Simulation summary

According to r2SCAN, Mn3WO6 (space group R-3) (-1% uniaxial strain along [11-20]) (remark: not the ground state) has a lattice constant c of 10.49 Å, a density of 6.243 g/cm³, a mean distance to the nearest neighbour of 1.971 Å, a shortest distance from O to its first shell of neighbours of 1.930 Å, a longest distance from O to its first shell of neighbours of 2.368 Å and a mean transverse strain of 0.409 %. In experiments on unstrained Mn3WO6 (R-3), a = 8.893, c = 10.478 Å (diffraction).

According to r2SCAN, PbSnO3 (space group R-3) (remark: doubtful: two programs disagree under PBEsol) has a lattice constant c of 20.05 Å and a mean distance from the Pb site to its 6 nearest neighbours of 2.959 Å.

According to r2SCAN, tetragonal Sr5Ag (space group P4/mmm) (+2% (100) biaxial strain) has a lattice constant c of 17.02 Å, a density of 3.143 g/cm³, a mean distance to the nearest neighbour of 3.761 Å, a shortest distance from Sr to its first shell of neighbours of 3.460 Å, a longest distance from Sr to its first shell of neighbours of 4.430 Å and a strain normal to the (100) plane of -0.674 %.

According to r2SCAN, nickeline (NiAs) (space group P6_3/mmc) (-1.5% (10-10) biaxial strain) has a lattice constant c of 4.933 Å, a density of 7.992 g/cm³, a mean distance to the nearest neighbour of 2.418 Å, a shortest distance from As to its first shell of neighbours of 2.418 Å, a longest distance from As to its first shell of neighbours of 2.424 Å and a strain normal to the (10-10) plane of 1.699 %. When unstrained NiAs (NiAs type, P63/mmc) is measured, a = 3.62, c = 5.04 Å. When unstrained NiAs (P63/mmc) is measured, the density is 7.78 g/cm³.

At the r2SCAN level, tetragonal HfTiZr2Ta4Ge4 (space group P4mm) (-1% strain applied along the [100] axis) shows a lattice constant c of 14.69 Å, a density of 10.85 g/cm³, a mean distance to the nearest neighbour of 2.742 Å, a shortest distance from Hf to its first shell of neighbours of 2.789 Å, a longest distance from Hf to its first shell of neighbours of 2.799 Å and a mean transverse strain of 0.429 %.

At the r2SCAN+D3(BJ) level, monoclinic C5H12N2S (space group P2_1/c) (pressurized to 0.5 GPa) (remark: doubtful: two programs disagree under rVV10) shows a lattice constant c of 7.940 Å and a change in volume of -4.355 %.

At the r2SCAN level, rhombohedral Ti2CoCuAl4 (space group R-3m) (-0.5% (11-20) biaxial strain) shows a lattice constant c of 20.62 Å, a density of 4.837 g/cm³, a mean distance to the nearest neighbour of 2.504 Å, a shortest distance from Cu to its first shell of neighbours of 2.690 Å, a longest distance from Cu to its first shell of neighbours of 2.913 Å and a strain normal to the (11-20) plane of 0.709 %.

At the r2SCAN level, rhombohedral ordered Hf0.2Ti0.8C (space group R-3m) (-1.5% strain applied along the [11-20] axis) shows a lattice constant c of 38.14 Å, a density of 6.770 g/cm³, a mean distance to the nearest neighbour of 2.179 Å, a shortest distance from Ti to its first shell of neighbours of 2.171 Å, a longest distance from Ti to its first shell of neighbours of 2.192 Å and a mean transverse strain of 0.301 %.

At the HSE06 level, rhombohedral Ba3Be3As2PH3 (space group R3) (+1.6% (10-10) biaxial strain) shows a lattice constant c of 15.17 Å, a density of 4.701 g/cm³, a mean distance to the nearest neighbour of 1.944 Å, a shortest distance from H to its first shell of neighbours of 1.460 Å, a longest distance from H to its first shell of neighbours of 1.460 Å and a strain normal to the (10-10) plane of -0.726 %.

At the r2SCAN level, hexagonal Lu3O (space group P6_3/mcm) (-1.6% (10-10) biaxial strain) shows a lattice constant c of 5.463 Å, a density of 10.67 g/cm³, a mean distance to the nearest neighbour of 2.342 Å, a shortest distance from Lu to its first shell of neighbours of 2.317 Å, a longest distance from Lu to its first shell of neighbours of 2.367 Å and a strain normal to the (10-10) plane of 1.202 %.

At the r2SCAN level, tetragonal BaAg2Ge2 (space group I4/mmm) (+1.6% strain applied along the [100] axis) shows a lattice constant c of 10.64 Å, a density of 7.155 g/cm³, a mean distance to the nearest neighbour of 2.789 Å, a shortest distance from Ge to its first shell of neighbours of 2.505 Å, a longest distance from Ge to its first shell of neighbours of 2.741 Å and a mean transverse strain of -0.404 %. In the lab, unstrained BaAg2Ge2 (ThCr2Si2 type, I4/mmm) shows a = 4.58, c = 10.69 Å.

At the r2SCAN level, Cd2OTe (space group I-42d) (+0.75% biaxial strain in the (100) plane) shows a lattice constant c of 11.46 Å, a density of 6.360 g/cm³, a mean distance to the nearest neighbour of 2.384 Å, a shortest distance from Cd to its first shell of neighbours of 2.230 Å, a longest distance from Cd to its first shell of neighbours of 2.234 Å and a strain normal to the (100) plane of -1.212 %.